We ran PBE on cobalt silver silicide (CoAgSi2) [Pmc21, orthorhombic] and found that its volume is 14 Å³ per atom.
When Zr3TiO8 [I-42m] is calculated with PET-MAD-S 1.6+D3(BJ) (machine-learned potential), the volume is 11 Å³ per atom.
We ran SevenNet-0 (machine-learned potential) on In2PSb [R3m, rhombohedral] and found that its volume is 31 Å³ per atom.
We ran PBEsol on tantalum molybdenum carbide (Ta5MoC6) [C2/m, monoclinic] and found that its volume is 11 Å³ per atom.
When NaCl-type TlI is calculated with PET-OMat-S (machine-learned potential), the volume is 45 Å³ per atom. In experiments on TlI (Pm-3m), the volume is 36.99 Å³/atom (diffraction).
When gallium aluminum phosphide (Ga2AlP3) [P3m1, trigonal] is calculated with LDA, the volume is 20 Å³ per atom.
When Zn5S4Se [Imm2, orthorhombic] is calculated with r²SCAN, the volume is 20 Å³ per atom.
We ran r²SCAN on ferruccite (NaBF4) [Cmcm] (remark: doubtful) and found that its volume is 11 Å³ per atom. Measurements on NaBF4 (Cmcm) find a volume of 12.11 Å³/atom (diffraction).
We ran PBE on L12 NiPt3 [Pm-3m] (remark: not the ground state) and found that its volume is 15 Å³ per atom.
When 1T'-MoTe2 is calculated with LDA, the volume is 25 Å³ per atom. Measurements on MoTe2 (P63/mmc) find a volume of 24.96 Å³/atom (diffraction).
When NbC [P63/mmc] is calculated with PBEsol, the volume is 11 Å³ per atom. When NbC (Fm-3m) is measured, the volume is 11.16 Å³/atom (diffraction).
We ran SevenNet-0 (machine-learned potential) on Sn2SiGeO8 [C2, monoclinic] and found that its volume is 18 Å³ per atom.
We ran MACE-MPA-0 (machine-learned potential) on Sn2SbBr [R-3m, rhombohedral] and found that its volume is 32 Å³ per atom.
When monoclinic NbTe2 [C2/m] is calculated with MACE-MPA-0 (machine-learned potential), the volume is 28 Å³ per atom. In the lab, NbTe2 (C2/m) shows a volume of 26.20 Å³/atom (diffraction).
When scandium gallium oxide (Sc3GaO6) [R3, rhombohedral] is calculated with PBEsol, the volume is 11 Å³ per atom.
When tin germanide (Sn7Ge) [P-43m, cubic] is calculated with GFN1-xTB (tight binding), the volume is 33 Å³ per atom.